Simulation summary

LAK run on PbBAsO5 [P3_1], neutral V_O center (site 3 of 5), 24-atom cell, from the pure elements (remark: doubtful: it includes the strain energy of another functional's geometry) finished: formation energy E_f = 1.81 eV
DFT-PBEsol run on Co6Al7Ga [Pm] finished: average DOS within approximately ±0.4 eV of the Fermi level = 0.708 states/eV per atom, ΔE_mix vs. R-3m Co3Ga4 and R-3m Co3Al4 = -5.236 meV/atom
AM05 run on ScCo2 [Fd-3m], neutral Sc vacancy, 24-atom cell finished: average DOS within approximately ±0.4 eV of the Fermi level = 1.198 states/eV per atom, electron spin polarization in an energy window around EF = -54.85 %, M_tot per cell = 17.21 μ_B, maximum local spin moment = 1.477 μ_B
DFT-HSE06 run on La2Hf2O5Se2(101) surface [I4/mmm], 12.0 Å film finished: mean nearest-neighbour distance = 2.271 Å, slab thickness between the outermost nuclei = 10.87 Å, shortest interatomic distance = 1.933 Å
DFT-HSE06 run on BaSr2O3(100) surface [Immm], 5.5 Å film finished: valence band maximum below the vacuum level = 3.35 eV
HSE06+D3(BJ) run on Zr3S2Se4 [C2/m], ultrathin sheet, 1 layer finished: electron affinity = 5.00 eV
DFT-HSE06 run on PtAg5 [P-62m], (10-10) surface, 4.3 Å film (remark: doubtful: it includes the strain energy of another functional's geometry) finished: surface energy = 0.90 J/m²
v2-sregTM run on ScHfRhCo [F-43m], Au_Rh center, 1 in 8 finished: average DOS within approximately ±0.4 eV of the Fermi level = 0.571 states/eV per atom, electron spin polarization in an energy window around EF = 19.20 %, M_tot per cell = 8.801 μ_B, maximum local spin moment = 1.294 μ_B
r2SCAN+SOC run on Nb10Ga3Sn3 [P1], neutral Nb vacancy (next to 1 Ga, 2 Nb and 3 Sn), 32-atom cell, from the pure elements (remark: doubtful: it includes the strain energy of another functional's geometry) finished: formation energy E_f = 1.84 eV
DFT-PBEsol run on MnGa2S2Se2 [P1], neutral S_i center, 35-atom cell (remark: doubtful) finished: computed widest gap in the density of states around EF = 0.372 eV
PBEsol+DMFT run on Ba2CaRuO6 [I4/m] (remark: not the ground state) finished: maximum long-time d-shell magnetic moment in the paramagnetic phase = 1.364 μ_B, largest instantaneous d-shell magnetic moment = 2.064 μ_B
DFT-PBEsol run on Heusler ZrNi2Ga [Fm-3m] finished: volume per atom = 13.7 Å³ per atom; vs observed: volume = 14.21 Å³/atom (diffraction)
HSE12s run on TaCoCuAl [P4mm] finished: average DOS within approximately ±0.4 eV of the Fermi level = 0.401 states/eV per atom
DFT-r2SCAN run on Y6Sn3N2 [I4/mmm] finished: enthalpy of formation = -1.27 eV atom⁻¹
PBEsol+DMFT run on SmMnSi [P4/nmm], (100) surface, 7.8 Å film finished: maximum long-time d-shell magnetic moment in the paramagnetic phase = 2.247 μ_B, largest instantaneous d-shell magnetic moment = 2.775 μ_B
DFT-r2SCAN run on Sc3Fe2Cu [P4/mmm] (remark: doubtful: the average over energy may be far from the value at the Fermi level itself, and can even change the other way) finished: average DOS within approximately ±0.4 eV of the Fermi level = 0.760 states/eV per atom
DFT-HSE06 run on La2Ni2O5 [C2/c], P_O center (4-fold site), 1 in 20 (remark: doubtful: the run may have ended in a false, metastable or unconverged electronic or spin state) finished: computed widest gap in the density of states around EF = 1.707 eV, computed HOMO-LUMO energy gap ΔEHL = 1.707 eV
TASK run on Heusler alloy TiRu2Ge finished: computed smallest valence-to-conduction band gap at the same k-point = 0.331 eV
DFT-r2SCAN run on B2 RhAl finished: average DOS within approximately ±0.4 eV of the Fermi level = 0.299 states/eV per atom
DFT-PBEsol run on K2NaGaI4 [P2/m] finished: enthalpy of formation = -1.26 eV atom⁻¹
DFT-r2SCAN run on chalcopyrite ZnGeSb2 [I-42d] finished: computed HOMO-LUMO energy gap ΔEHL = 0.137 eV
SevenNet-0 (machine-learned potential) run on YTi2Co2 [I4/mmm] (remark: doubtful: it relaxed to a cell whose proportions differ from the given one's by over 8%; without LO-TO splitting) finished: highest phonon wavenumber at q = 0 (without LO–TO splitting) = 235 cm^-1
DFT-HSE06 run on Zr5Sb3P [P6_3/mcm], neutral V_Sb center, 36-atom cell finished: average DOS within approximately ±0.4 eV of the Fermi level = 0.447 states/eV per atom
DFT (LDA) run on MgZn3Te4 [P3m1], (11-20) surface, 4.3 Å film finished: computed band-gap energy = 3.00 eV; vs observed: bulk MgZn3Te4 (alloy, F-43m): band gap = 2.4 eV (UV-vis-NIR transmittance)